{"compound": "tetragonal OSSi", "space_group": "P4_1", "method": "r2SCAN", "bulk modulus [GPa]": 29}
{"compound": "monoclinic Ba4Bi2Cd2O12(11-1) slab", "space_group": "Cm", "method": "r2SCAN", "remark": "perhaps lowered by a distortion", "surface energy [J/m2]": 0.83}
{"compound": "GaAlB2O6", "space_group": "C2/c", "method": "HSE06", "computed band gap [eV]": 6.96}
{"compound": "hexagonal AlLiO8Sn3", "space_group": "P6_3mc", "system": "temperature: 300, mass of: Li, mass: 1.0", "method": "Boltzmann equation in the hybrid HSE06, with Li's mass set to 1", "mean lattice thermal conductivity at 300 K by the Boltzmann equation in HSE06, with one element's mass changed [W/(m K)]": 15.24, "lattice thermal conductivity in its best direction at 300 K by the Boltzmann equation in HSE06, with one element's mass changed [W/(m K)]": 16.26, "lattice thermal conductivity in its worst direction at 300 K by the Boltzmann equation in HSE06, with one element's mass changed [W/(m K)]": 13.18, "ratio of the best direction's lattice thermal conductivity to the worst's at 300 K by the Boltzmann equation in HSE06, with one element's mass changed": 1.23, "mean lattice thermal conductivity with one isotope of each element at 300 K by the Boltzmann equation in HSE06, with one element's mass changed [W/(m K)]": 15.66, "mean width of the phonons, as a share of their frequency, at 300 K by the Boltzmann equation in HSE06, with one element's mass changed [%]": 1.20}
{"compound": "Ni2Te3O8", "space_group": "P1", "method": "r2SCAN+U", "largest atomic moment [μB]": 1.70, "magnetisation [T]": 0.00, "lead of parallel spins over the best other order [meV per magnetic atom]": -8.3}
{"compound": "Y3Ta3OsIr4PtSb6", "space_group": "Pmm2", "system": "(010) surface", "method": "r2SCAN", "surface energy [J/m2]": 1.54}
{"compound": "monoclinic ditellurium pentoxide", "space_group": "P2_1", "method": "HSE06", "net moment [μB/atom]": 0.00}
{"compound": "orthorhombic B12Cr2Ru", "space_group": "Pnnm", "method": "r2SCAN", "reflectance at 58.4 nm by TDDFT [%]": 36.5, "reflectance at 30.4 nm by TDDFT [%]": 1.07, "depth of absorption at 58.4 nm by TDDFT [nm]": 6.4, "depth of absorption at 30.4 nm by TDDFT [nm]": 34.5}
{"compound": "trigonal Sc2Se", "space_group": "P-3m1", "method": "r2SCAN", "net moment [μB/atom]": 0.00}
{"compound": "hexagonal Se6TaTlW2", "space_group": "P-62m", "system": "temperature: 300", "method": "r2SCAN+rVV10", "lattice thermal conductivity in its best direction at 300 K by the Boltzmann equation in r2SCAN [W/(m K)]": 7.51, "mean lattice thermal conductivity with one isotope of each element at 300 K by the Boltzmann equation in r2SCAN [W/(m K)]": 5.47, "share of the heat-carrying phonons' scattering that is by four-phonon collisions at 300 K by the Boltzmann equation in r2SCAN [%]": 13.0, "free path beyond which half of the heat is carried at 300 K by the Boltzmann equation in r2SCAN [nm]": 29.0, "lattice thermal conductivity along a at 300 K by the Boltzmann equation in r2SCAN [W/(m K)]": 7.51, "lattice thermal conductivity along b at 300 K by the Boltzmann equation in r2SCAN [W/(m K)]": 7.51}
{"compound": "triclinic CaI2O4SiSnSr", "space_group": "P-1", "method": "r2SCAN", "energy of formation [eV/atom]": -2.48}
{"compound": "orthorhombic NdO3Sr2", "space_group": "Immm", "method": "r2SCAN+rVV10", "least plasma energy over polarisations [eV]": 4.13, "ratio of the second-greatest to the greatest of the three principal plasma energies": 0.98, "share of sunlight that a flat surface absorbs [%]": 39, "transmittance of daylight through a film 10 nm thick [%]": 92, "plasmonic quality −ε1/ε2 at 633 nm": 1.72, "reflectance at 633 nm [%]": 64}
{"compound": "orthorhombic MnO6PdPt2", "space_group": "Cmmm", "system": "temperature: 300, mass of: Pt, mass: 106.0", "method": "Boltzmann equation in r2SCAN+U, with Pt's mass set to 106", "mean width of the phonons, as a share of their frequency, at 300 K by the Boltzmann equation in r2SCAN+U, with one element's mass changed [%]": 0.95, "share of the lattice thermal conductivity that is tunnelling between modes at 300 K by the Boltzmann equation in r2SCAN+U, with one element's mass changed [%]": 0.81, "share of the heat-carrying phonons' scattering that is by four-phonon collisions at 300 K by the Boltzmann equation in r2SCAN+U, with one element's mass changed [%]": 8.1, "free path beyond which half of the heat is carried at 300 K by the Boltzmann equation in r2SCAN+U, with one element's mass changed [nm]": 111.4}
{"compound": "rhombohedral Ag3Au3Ge10P12", "space_group": "R3m", "system": "temperature: 300", "method": "r2SCAN+rVV10", "lattice thermal conductivity in its best direction at 300 K by the Boltzmann equation in r2SCAN [W/(m K)]": 0.70, "mean lattice thermal conductivity with one isotope of each element at 300 K by the Boltzmann equation in r2SCAN [W/(m K)]": 0.61, "share of the heat-carrying phonons' scattering that is by four-phonon collisions at 300 K by the Boltzmann equation in r2SCAN [%]": 21.8, "free path beyond which half of the heat is carried at 300 K by the Boltzmann equation in r2SCAN [nm]": 1.7, "lattice thermal conductivity along a at 300 K by the Boltzmann equation in r2SCAN [W/(m K)]": 0.55, "lattice thermal conductivity along b at 300 K by the Boltzmann equation in r2SCAN [W/(m K)]": 0.55}
{"compound": "ilmenite CdTiO3", "space_group": "R-3", "method": "r2SCANh", "electronic permittivity": 4.86, "lowest optical vibration at Γ [cm⁻¹]": 116, "highest vibration at Γ, with the longitudinal shift [cm⁻¹]": 761}
{"compound": "tetragonal BaMg2N4W", "space_group": "I-42m", "method": "r2SCAN", "shear modulus [GPa]": 52, "Young's modulus [GPa]": 134}
{"compound": "trigonal Br2NiPtS2", "space_group": "P-3m1", "method": "Boltzmann equation in r2SCAN+rVV10", "share of the lattice thermal conductivity that is tunnelling between modes at 300 K by the Boltzmann equation in r2SCAN [%]": 0.51, "mean width of the phonons, as a share of their frequency, in r2SCAN with dispersion forces at 300 K [%]": 0.7}
{"compound": "tetragonal silicon disulfide", "space_group": "I-42d", "method": "r2SCAN", "volume [Å³/atom]": 44.5, "experimental value": "SiS2 (Ibam): volume = 24.96 Å³/atom (diffraction)"}
{"compound": "monoclinic HoO4Y(010) slab", "space_group": "Cm", "method": "r2SCAN", "surface energy [J/m2]": 1.52}
{"compound": "tetragonal CsPZn", "space_group": "I4/mmm", "method": "HSE06", "volume [Å³/atom]": 43.3}
{"compound": "Gd2Cu2O5", "space_group": "Pbam", "method": "r2SCAN", "shear modulus [GPa]": 51, "Young's modulus [GPa]": 138}
{"compound": "CuAu-I-type AsGa2Sb(113) slab", "method": "r2SCAN+rVV10", "surface energy [J/m2]": 0.78}
{"compound": "tetragonal AsCuFSr", "space_group": "P4/nmm", "method": "r2SCAN+rVV10", "shear modulus [GPa]": 36, "Young's modulus [GPa]": 92}
{"compound": "Ta2IrC", "space_group": "R-3m", "method": "r2SCAN", "net moment [μB/atom]": 0.00}